First-principles data

We ran PET-OMAD-S (machine-learned potential) on zinc-blende CdTe (space group F-43m) (+3% biaxial strain in the (001) plane) (remark: without LO-TO splitting) and found that its highest phonon wavenumber at q = 0 (without LO–TO splitting) is 140 cm^-1. Experiment gives unstrained CdTe (F-43m) a highest zone-centre phonon of 141 cm⁻¹ (Raman scattering).
When orthorhombic YInSc₂N₄ (space group Cmmm, #65) is calculated with PET-OMat-S (machine-learned potential) (remark: without LO-TO splitting), the highest phonon wavenumber at q = 0 (without LO–TO splitting) is 598 cm^-1.
When orthorhombic Mo₂TaNb (space group Cmmm, #65) is calculated with PET-OMat-S (machine-learned potential) (remark: without LO-TO splitting), the highest phonon wavenumber at q = 0 (without LO–TO splitting) is 224 cm^-1.
We ran PET-OMAD-S (machine-learned potential) on W2AlN (space group P63/mmc) (remark: without LO-TO splitting) and found that its highest phonon wavenumber at q = 0 (without LO–TO splitting) is 617 cm^-1.
We ran GGA-PBEsol on cubic PtYP (space group F4̄3m, #216) (remark: without LO-TO splitting) and found that its highest phonon wavenumber at q = 0 (without LO–TO splitting) is 226 cm^-1.
When tetragonal MoWGe (space group I4̄m2, #119) is calculated with SevenNet-l3i5 (machine-learned potential) (remark: without LO-TO splitting), the highest phonon wavenumber at q = 0 (without LO–TO splitting) is 231 cm^-1.
We ran PET-OMAD-S (machine-learned potential) on L12 ZrAl3 (space group Pm-3m) (remark: without LO-TO splitting) and found that its highest phonon wavenumber at q = 0 (without LO–TO splitting) is 312 cm^-1.
When trigonal TiHf₂C₂N (space group P3̄m1, #164) is calculated with SevenNet-l3i5 (machine-learned potential) (remark: without LO-TO splitting), the highest phonon wavenumber at q = 0 (without LO–TO splitting) is 631 cm^-1.
We ran r²SCAN on cubic zirconium mononitride (ZrN) (space group Fm3̄m, #225) (in the unit cell of ZrC) (remark: without LO-TO splitting) and found that its highest phonon wavenumber at q = 0 (without LO–TO splitting) is 410 cm^-1.
We ran PET-OMAD-S (machine-learned potential) on B27-titanium monoboride (remark: without LO-TO splitting) and found that its highest phonon wavenumber at q = 0 (without LO–TO splitting) is 756 cm^-1.
When rhombohedral AlScN₂ (space group R3̄m, #166) is calculated with GGA-PBEsol (remark: without LO-TO splitting), the highest phonon wavenumber at q = 0 (without LO–TO splitting) is 682 cm^-1.
We ran PET-OMat-S (machine-learned potential) on Y2C (space group R-3m) (+3% uniaxial strain along [0001]) (remark: without LO-TO splitting) and found that its highest phonon wavenumber at q = 0 (without LO–TO splitting) is 374 cm^-1.
We ran GGA-PBEsol on rock-salt calcia (remark: without LO-TO splitting) and found that its highest phonon wavenumber at q = 0 (without LO–TO splitting) is 277 cm^-1. When it is measured, the highest zone-centre phonon is 311 cm⁻¹.
When trigonal Zr₂TaC₂N (space group P3m1, #156) is calculated with PET-OMAD-S (machine-learned potential) (remark: without LO-TO splitting), the highest phonon wavenumber at q = 0 (without LO–TO splitting) is 623 cm^-1.
When tetragonal GaSc₂N₃ (space group I4/mmm, #139) is calculated with GGA-PBEsol (remark: without LO-TO splitting), the highest phonon wavenumber at q = 0 (without LO–TO splitting) is 648 cm^-1.
We ran GGA-PBEsol on tetragonal cadmium diarsenide (CdAs₂) (space group I4₁22, #98) (under an applied pressure of 0.5 GPa) (remark: without LO-TO splitting) and found that its highest phonon wavenumber at q = 0 (without LO–TO splitting) is 255 cm^-1.